Calculated properties

When Tl2TeI6 (space group P2_1/c, monoclinic) is calculated with PBEsol, the atomic volume is 39 Å3/atom. Measurements on it find a volume of 40.12 Å³/atom (diffraction). We ran MS2 on Ca2CuO3 (dicalcium cuprate) (space group Immm, orthorhombic) and found that its Cu spin moment is 0.54 μ_B. In experiments on Ca2CuO3 (Immm), the ordered moment is 0.09 μB (quasi one-dimensional corner-sharing Cu-O chain structure, single crystal, for Cu, zero-field muon spin relaxation). When TbFeO3 (space group Pnma) is calculated with HSEsol, the a is 5.554 angstrom, the b is 7.551 angstrom and the c lattice constant is 5.245 angstrom. When TbFeO3 (Pnma) is measured, a = 5.33, b = 5.6, c = 7.65 Å (orthorhombic perovskite, single crystal, 300 K, Pbnm setting, x-ray diffraction, on the paper's own axes). We ran r2SCAN+rVV10 on VCuRb2S4 (space group Fddd, orthorhombic) and found that its calculated min. direct gap is 1.74 eV. We ran LDA on mohite (dicopper tin trisulfide) and found that its formation energy per atom is -0.4 eV/atom. When it is measured, the formation enthalpy is -263.8 kJ/mol (powder, measured enthalpy of 2CuS + SnS reaction). We ran revPBE+D3 on GdK3F6 (space group P2_1/c, monoclinic) and found that its formation energy per atom is -3.3 eV/atom. We ran BLYP on perovskite neodymium scandate and found that its shear modulus (isotropic average) is 78.1 GPa, its effective isotropic Young modulus Y is 200 GPa, its ν (polycrystalline) is 0.278, its elastic stiffness coefficient c11 is 260 GPa, its elastic stiffness coefficient c12 is 102 GPa and its elastic stiffness coefficient c13 is 107 GPa. We ran r2SCAN+rVV10 on trigonal selenium (space group P3_221, trigonal) and found that its static dielectric constant is 12. In the lab, it shows a static permittivity of 8.5 (trigonal). When Pb2O3 (lead sesquioxide) (space group P2_1/c, monoclinic) is calculated with revTPSS, the calculated electronic band gap is 1.2 eV. When CsCl-type IrLu is calculated with BEEF-vdW, the formation energy per atom is -0.9 eV/atom. Measurements on it find a formation enthalpy of -171 kJ/mol (298 K, high temperature calorimetry). We ran r2SCAN+D3 on rhombohedral B4C (space group R-3m) (remark: of the electrons alone, at long wavelengths) and found that its n is 2.80 and its birefringence Δn is 0.280. In experiments on it, the refractive index is 3.231 (trigonal, at 589 nm). We ran r2SCAN on NaCl-type sodium bromide and found that its cohesive energy per atom is 3.01 eV/atom. Experimentally, it has a cohesive energy of 581 kJ/mol (heats of formation). When MnNb2O6 (manganese niobate) (space group Pbcn, orthorhombic) (structure relaxed with r2SCAN+D3) is calculated with HSE06 (remark: on the structure from r²SCAN+D3, of the electrons alone, at long wavelengths), the n is 2.23 and the birefringence Δn is 0.106. We ran B3LYP on marcasite-type RuP2 (space group Pnnm) (on the r2SCAN structure) and found that its calculated min. direct gap is 2.17 eV. We ran LDA on Ba3InS4Cl (space group I4/mcm) and found that its atomic volume is 26 Å3/atom. Experimentally, Ba3InS4Cl (I4/mcm) has a volume of 27.93 Å³/atom (296 K, diffraction). When Pr3Ga3Ge2O10S3 (space group P-62c) is calculated with PBE (remark: 4f levels left out), the calculated electronic band gap is 3.0 eV. We ran PBEsol on monoclinic Cu2GeS3 (space group Cc) and found that its a is 6.383 angstrom, its b is 11.123 angstrom, its c lattice constant is 6.416 angstrom and its β is 109.22 deg. Measurements on it find a = 6.439, b = 11.316, c = 6.416 Å (powder XRD, on the paper's own axes). We ran HLE17 on Pb2VO8Se2Cl (space group P2_1, monoclinic) (r²SCAN-relaxed geometry) and found that its calculated electronic band gap is 1.4 eV. In the lab, Pb2VO8Se2Cl (monoclinic) shows a band gap of 2.41 eV. When BaCuSeF (space group P4/nmm) is calculated with PBE+D3, the atomic volume is 20 Å3/atom. When pyrite-type ruthenium disulfide is calculated with r2SCAN+rVV10, the a is 5.617 angstrom. When RuS2 (Pa-3) is measured, a = 5.61 Å (laurite). We ran r2SCAN+rVV10, corrected for spin-orbit coupling on cotunnite-type stannous chloride (space group Pnma, orthorhombic) and found that its calculated min. direct gap is 3.54 eV. Measurements on it find a band gap of 3.9 eV (300 K, diffuse reflectance). We ran rVV10 on In3Ru (space group P4_2/mnm, tetragonal) and found that its longitudinal sound velocity is 4.20 km s⁻¹, its shear wave velocity is 2.38 km s⁻¹ and its Debye temperature is 273 K. As measured, it has a Debye temperature of 258 K (single crystal, calorimetric, specific heat). We ran vdW-DF3-opt2 on Cr2ZnSe4 (space group Fd-3m, cubic) and found that its formation energy per atom is -0.6 eV/atom. When gamma-titanium aluminide is calculated with vdW-DF-cx, the shear modulus (isotropic average) is 71.6 GPa, the effective isotropic Young modulus Y is 179 GPa, the ν (polycrystalline) is 0.250, the elastic stiffness coefficient c11 is 210 GPa, the elastic stiffness coefficient c12 is 60.7 GPa and the elastic stiffness coefficient c13 is 89.7 GPa. Experiment gives TiAl (L1_0 (gamma), P4/mmm) a Young's modulus of 176.9 GPa (polycrystal, 298 K, single-phase, composition off-stoichiometric, as extruded, tensile test). Experiment gives TiAl (γ, P4/mmm) a shear modulus of 70.1 GPa and a Poisson's ratio of 0.238. When half-Heusler SnPtTi is calculated with BEEF-vdW, the formation energy per atom is -0.7 eV/atom. When tetragonal lanthanum oxychloride (space group P4/nmm, tetragonal) is calculated with r2SCAN, the atomic volume is 20 Å3/atom. Experiment gives it a volume of 19.47 Å³/atom (293 K, diffraction). We ran AFQMC on KOH (potassium hydroxide) (space group P2_1/c, monoclinic) (r²SCAN-relaxed geometry) and found that its cohesive energy per atom is 3.45 eV/atom. When KOH (P21/m) is measured, the cohesive energy is 3.3885 eV per atom (enthalpy of atomisation at 298.15 K). We ran BLYP on HoPt2 (space group Fd-3m) and found that its formation energy per atom is -1.1 eV/atom. When Mn2BaP2 (space group I4/mmm, tetragonal) is calculated with revTPSS, the atomic volume is 20 Å3/atom. Experiment gives it a volume of 21.29 Å³/atom (diffraction). When Rh2Ho (space group Fd-3m, cubic) is calculated with PBE, the formation energy per atom is -0.7 eV/atom. When Co2B (dicobalt boride) (space group I4/mcm, tetragonal) is calculated with rev-vdW-DF2, the Co spin moment is 1.00 μ_B. As measured, it has an ordered moment of 0.76 μB (tetragonal I4/mcm, for Co, magnetization). When Ag3CuS2 (space group I41/amd) is calculated with revPBE, the atomic volume is 21 Å3/atom. In experiments on it, the volume is 18.41 Å³/atom (diffraction).